Simulation summary

Within r²SCAN, Sn<sub>4</sub>Cu<sub>2</sub>Ag (C2/m) is found to have a crystallographic density D<sub>x</sub> of 7.981 g/cm³, a mean nearest-neighbor separation of 2.777 angstrom, an a of 12.93 angstrom, a lattice parameter b of 4.276 angstrom, a length of lattice vector c of 5.576 angstrom and a β (conventional cell) of 106.6 deg. Tb2O3 (P-3m1) (+2% biaxial strain in the (0001) plane, other dimensions held) was studied in HSE06 (remark: doubtful), where its computed band gap equals 4.4 eV. Experiment gives unstrained Tb2O3 (Ia-3) a band gap of 3.8 eV (optical edge). Within PBEsol+SOC, FeRh7 (I4/mmm) is found to have a DOS near E<sub>F</sub> (about ±0.2 eV) of 1.312 states/eV per atom, a largest local magnetic moment (spin contribution) of 2.745 μ_B and a largest magnitude of the atomic orbital moment μ<sub>L</sub> of 0.064 μ_B. Within r²SCAN, PdCo<sub>5</sub> (P-3m1) is found to have a net magnetic moment μ of 1.6 Bohr magnetons per atom. Within HSEsol, PbCuSr (P6<sub>3</sub>/mmc) (using the SrCuGe cell parameters) is found to have a DOS near E<sub>F</sub> (about ±0.2 eV) of 0.332 states/eV per atom. Within LDA, SnCd<sub>4</sub>Se<sub>5</sub> (I-4) is found to have a computed band gap of 1.3 eV. Within r²SCAN+rVV10, VCsSb (P4/nmm) is found to have a DOS near E<sub>F</sub> (about ±0.2 eV) of 0.755 states/eV per atom and a largest local magnetic moment (spin contribution) of 1.688 μ_B. Within GGA-PBEsol, Ni2PdIn2 (P3m1) is found to have a stiffness matrix element C33 of 248.5 GPa, a stiffness matrix element C44 of 37.30 GPa, a Poisson's ratio (Hill) of 0.353, an aggregate compressional wave velocity V<sub>P</sub> of 4.454 km/s, a transverse sound velocity v<sub>t</sub> of the polycrystalline aggregate of 2.121 km/s and a Debye temperature derived from elastic moduli of 281.1 K.